Compound; Space group; Case; Theory; Mean atomic volume [Å³/atom]; experiment
ZrSiC₂; P3m1; P3m1 order with 12% unlike pairs; PET-OMAD-S (machine-learned potential); 13.2; -
ZrAg3B2; P6/mmm; -; DFT-PBE; 14.7; -
SnGeSiN₄; Pm; -1% biaxial strain in the (100) plane; DFT-PBE; 12.9; -
Li2O; Fm-3m; -; r²SCAN+D3(BJ); 8.0; volume 8.18 Å³/atom (diffraction)
CsLaIrO₄; I4mm; -; SevenNet-l3i5 (machine-learned potential); 15.5; -
CdMnFe₄O₈; F4̄3m; -; PBE+U; 11.9; -
rock-salt CaS; Fm3̄m; -; DFT-r2SCAN; 23.1; volume 23.03 Å³/atom (diffraction)
Hf₄ZrN₅; R3̄m; +2% biaxial strain in the (010) plane; DFT-PBEsol; 11.7; -
In₂AlAs₂Sb; Imm2; -1.2% uniaxial strain along [001]; DFT-PBE; 29.7; -
otavite (CdCO₃); R3̄c; -1.5% biaxial strain in the (10-10) plane; DFT-r2SCAN; 11.4; unstrained CdCO3 (R-3c): volume 11.39 Å³/atom (diffraction)
W2AlN3; P-6m2; -; DFT-r2SCAN; 9.8; -
TiZr2O6; Immm; -; DFT-r2SCAN; 10.4; -